DFT results

When LiGeSiN3 (space group Cm) is calculated with PBE, the bulk modulus is 139 GPa.

We ran r2SCAN+D3(BJ) on a sheet of CuSnO2 (space group P4mm) (2 layers) (remark: doubtful) and found that its density of states within about 0.2 eV of the Fermi level is 0.250 states/eV per atom.

We ran PBE on WNb2VO8 (space group Pmmm) and found that its mean distance from Nb to its 6 nearest neighbours is 2.045 Å.

When a neutral Li vacancy defect (VLi) in Li2CdPd (space group Fm-3m) (32-atom supercell, referenced to the pure elements) is calculated with r²SCAN, the formation energy is 0.94 eV.

We ran LDA on an isolated sheet of ZrTe2 (zirconium ditelluride) (space group P-3m1) (3 ML) and found that its density of states within about 0.2 eV of the Fermi level is 0.325 states/eV per atom.

When Pt2Mo-type VNi2 (space group Immm) is calculated with PBE, the formation energy is -0.25 eV per atom.

We ran revPBE on the diamond cubic tin (001) surface (slab thickness 5.0 Å, H-passivated) and found that its surface energy relative to the bulk and H2 molecules is 0.539 J/m².

We ran PBE on a neutral Se-on-S antisite (site 2 of 2) in Pb5S4Se (space group C2/m) (30-atom cell, from the pure elements) (remark: doubtful: it includes the strain energy of another functional's geometry) and found that its formation energy is 0.10 eV.

We ran PBEsol on the (10-10) surface of wurtzite CdO (space group P63mc) (6.3 Å film) and found that its mean distance to the nearest neighbour is 2.100 Å, its distance between the film's outermost nuclei is 4.441 Å and its shortest distance between two atoms is 2.081 Å.

When the ordered AlAs0.5Sb0.5 (11-20) surface (space group R3m) (18.7-Å-thick slab) is calculated with HSE06, the electron affinity is 4.14 eV.

We ran r²SCAN on a sheet of Al2Cl5F and found that its highest zone-centre vibration of the computed cell is 546.3 cm⁻¹.

As measured, LuIn3 (Pm-3m) has a volume of 23.59 Å³/atom (diffraction). We ran PBEsol on LuIn3 (space group Pm-3m) and found that its volume is 23.2 Å³ per atom.

As measured, WO3 (P6/mmm) has a band gap of 2.81 eV (nanostructure, UV-vis diffuse reflectance). We ran r2SCAN+rVV10 on a neutral O vacancy defect (VO) (site 2 of 2) in h-tungsten trioxide (space group P6/mmm) (24 atoms/cell) and found that its computed widest gap near the Fermi level is 1.179 eV and its computed gap between filled and empty levels is 0.000 eV.

When Sc3MgC (space group Pm-3m) is calculated with vdW-DF-cx, the volume is 19.3 Å³ per atom.

As measured, bulk FeP2 (Pnnm) has a band gap of 0.37 eV. When the marcasite-type iron diphosphide (010) surface (space group Pnnm) (14.1-Å-thick slab) is calculated with r2SCAN+rVV10 (remark: doubtful), the computed band gap is 0.23 eV.

When the PdAu2 (001) surface (space group I4/mmm) (17.8-Å-thick slab) is calculated with PBE, the surface energy is 0.92 J/m².

When W2Mo (space group I4/mmm) is calculated with r²SCAN, the density of states within about 0.2 eV of the Fermi level is 0.463 states/eV per atom and the mean Fermi velocity is 7.618 10⁵ m/s.

When the L10 PtZn (110) surface (10.2-Å-thick slab) is calculated with PBE (remark: doubtful), the density of states within about 0.2 eV of the Fermi level is 0.347 states/eV per atom.

We ran PBE on Ta2N (ditantalum nitride) (space group P-31m) and found that its density of states within about 0.4 eV of the Fermi level is 0.360 states/eV per atom.

We ran PBE on a neutral Ru vacancy defect (VRu) in B2 ruthenium aluminide (space group Pm-3m) (Al-rich environment, 32 atoms per supercell) and found that its formation energy is 0.30 eV.

When the Cs2RbI3 (110) surface (space group I4/mmm) (3.8-Å-thick slab) is calculated with HSE06@PBE, the computed smallest direct gap is 4.718 eV.

We ran PET-OMat-S (machine-learned potential) on an Ag-for-Hg substitution (AgHg) (site 2 of 5) in CdHg5Te6 (space group P1) (1-in-10 replacement) and found that its substitution energy is 0.32 eV.

When the (100) surface of TiWO5 (space group Pmn21) (7.6 Å film) is calculated with r²SCAN, the ionization energy is 7.27 eV.

We ran PBE on Ir2PtAl4 (space group C2/m) (remark: doubtful: the cell and its end members may not have kept one structure) and found that its energy of mixing from Ir3Al4 and Pt3Al4 in the C2/m structure is -1.918 meV/atom.